Simulation summary

trigonal HfNbSTe₃ (P3m1) | rev-vdW-DF2 | mean atomic volume: 26.3 Å3/atom
rhombohedral Ca₃AsPO₈ (R3m) | MACE-MPA-0 (machine-learned potential) | mean atomic volume: 12.5 Å3/atom
InGa3O6 (Cm), -1% biaxial strain in the (010) plane | GFN1-xTB (tight binding) | mean atomic volume: 11.7 Å3/atom
tetragonal Ga₂Co₃Ir₂Fe₃ (P4mm) | MACE-MPA-0 (machine-learned potential) | mean atomic volume: 12.7 Å3/atom
PtHgIn (P3m1), -2.4% biaxial strain in the (0001) plane | DFT-r2SCAN | mean atomic volume: 21.8 Å3/atom
FeB-type zirconium monosilicide | DFT-PBE | mean atomic volume: 17.8 Å3/atom [observed: volume 17.41 Å³/atom (diffraction)]
TaGeSi (P4/mmm) | DFT-PBEsol | mean atomic volume: 15.2 Å3/atom
monoclinic SnHfS₄ (P2/m) | PBE+D3(BJ) | mean atomic volume: 22.3 Å3/atom
trigonal TiZrBa₂Se₆ (P3̄m1), at 1.5 GPa | SevenNet-0 (machine-learned potential) | mean atomic volume: 26.8 Å3/atom
cubic SnZrSrBaO₆ (F4̄3m) | DFT-PBEsol | mean atomic volume: 14.0 Å3/atom
InGaAlSb3 (P3m1), -1.2% biaxial strain in the (0001) plane | PET-OMat-S+D3(BJ) (machine-learned potential) | mean atomic volume: 30.4 Å3/atom
Hf2ZrCN2 (I4/mmm) | PET-OMat-S (machine-learned potential) | mean atomic volume: 12.1 Å3/atom
hexagonal Ag₂La (P6/mmm) | rev-vdW-DF2 | mean atomic volume: 24.7 Å3/atom
rhombohedral In₂CS (R3m) | DFT (LDA) | mean atomic volume: 19.8 Å3/atom
γ-GaSe (R3m) | r2SCAN+D3(BJ) | mean atomic volume: 24.5 Å3/atom [observed: GaSe (P63/mmc): volume 24.24 Å³/atom (diffraction)]
orthorhombic Al₂GaAs₃ (Imm2), at 1.5 GPa | GFN1-xTB (tight binding) | mean atomic volume: 21.9 Å3/atom
monoclinic Ga₃Au₂Ir₂Si₃ (Pm) | DFT (LDA) | mean atomic volume: 15.9 Å3/atom
trigonal Sn₂CuAu (P3m1), -2% uniaxial strain parallel to [0001] | DFT (LDA) | mean atomic volume: 19.7 Å3/atom
tetragonal CaRb₂H₂Cl₂ (P4/mmm) | PBE+D4 | mean atomic volume: 29.9 Å3/atom
quartz (silicon dioxide) (P3₁21), at 10 GPa | Vashishta (force field) | mean atomic volume: 10.3 Å3/atom [observed: SiO2 (P3221) at ambient pressure: volume 12.56 Å³/atom (diffraction)]
rhombohedral Zn₃Mg₄O₇ (R3̄m), +2.25% uniaxial strain parallel to [0001] | MACE-MPA-0 (machine-learned potential) | mean atomic volume: 10.0 Å3/atom
orthorhombic Ti₈CN₇ (Cmmm), +2% equibiaxial strain in (001) | DFT-r2SCAN | mean atomic volume: 9.9 Å3/atom
monoclinic Ti₇ZrN₈ (C2/m), -1% equibiaxial strain in (001) | GFN1-xTB (tight binding) | mean atomic volume: 9.1 Å3/atom
trigonal GeSi₇C₈ (P3m1) | PET-OMat-S (machine-learned potential) | mean atomic volume: 10.7 Å3/atom
orthorhombic AlB₃N₄ (Pmm2) | PBE+D3(BJ) | mean atomic volume: 10.3 Å3/atom
trigonal Zn₄S₃Se (P3m1) | SevenNet-l3i5 (machine-learned potential) | mean atomic volume: 21.1 Å3/atom
tetragonal Ti₂ZrBa₃O₉ (P4mm), -0.5% uniaxial strain parallel to [001] | DFT-r2SCAN | mean atomic volume: 13.5 Å3/atom
tetragonal Al₅As₂Sb₃ (I4̄m2) | SevenNet-l3i5 (machine-learned potential) | mean atomic volume: 27.8 Å3/atom
Hg2ClI (I4mm), +3% uniaxial strain along [110] | r2SCAN+D3(BJ) | mean atomic volume: 32.9 Å3/atom
Zr2Ti3N5 (R-3m), -0.5% biaxial strain in the (0001) plane | AM05 | mean atomic volume: 10.3 Å3/atom
PbGe7 (P3m1), -1% uniaxial strain along [0001] | DFT-PBE | mean atomic volume: 25.9 Å3/atom
orthorhombic TeSe₃ (Fmmm) | DFT-PBEsol (remark: doubtful: it relaxed to a cell whose proportions differ from the given one's by over 8%) | mean atomic volume: 23.9 Å3/atom